DFT results

Q: What does LAK give for Al3AsPSb [P3m1]?
A: The calculated band gap is 1.12 eV.

Experimentally, Fe (Im-3m) at ambient pressure has a volume of 11.78 Å³/atom (diffraction).
Q: What does DFT-PBE give for bcc Fe (at p = 4 GPa)?
A: The volume is 11.2 Å³/atom.

Q: What does PET-MAD-S 1.6 (machine-learned potential) give for Nb6AlSiC4 [P-6m2]?
A: The shear modulus (Hill average) is 112.4 GPa, the Young's modulus (Hill average) is 284.3 GPa, the elastic constant C11 is 315.6 GPa, the elastic constant C12 is 111.7 GPa, the elastic constant C13 is 164.6 GPa and the elastic constant C33 is 302.7 GPa.

Task: estimate the PET-MAD-S 1.6 (machine-learned potential) result for AsBrCdSr [Pmm2].
Answer: volume 31.3 Å³/atom

Q: What does DFT-PBEsol give for P2Se [I4_1/amd]?
A: The density of states within about 0.2 eV of the Fermi level is 0.361 states/eV per atom.

In experiments on BN (P63/mmc) at ambient pressure, the C12 is 169 GPa (single crystal, 300 K). In experiments on BN (cubic, F-43m) at ambient pressure, the shear modulus is 409 GPa (isotropic average). In experiments on BN (hexagonal layered, P63/mmc) at ambient pressure, the C11 is 819 GPa (Brillouin scattering). In experiments on BN (α, P63/mmc) at ambient pressure, the Young's modulus is 33.73 GPa (ceramic, 298 K, hot-pressed, perpendicular to pressing direction).
Task: estimate the rev-vdW-DF2 result for h-BN [P6_3/mmc] (at p = 2 GPa).
Answer: shear modulus (Hill average) 100.5 GPa, Young's modulus (Hill average) 248.3 GPa, elastic constant C11 931.3 GPa, elastic constant C12 217.1 GPa and elastic constant C13 -2.01 GPa

Task: estimate the PET-MAD-S 1.6 (machine-learned potential) result for MoVC2 [Pmma] (+1.5% biaxial strain in the (010) plane).
Answer: volume 10.1 Å³/atom

Task: estimate the LAK result for a two-dimensional (2D) nanosheet of SnSe2 (tin selenide).
Answer: electron affinity 5.11 eV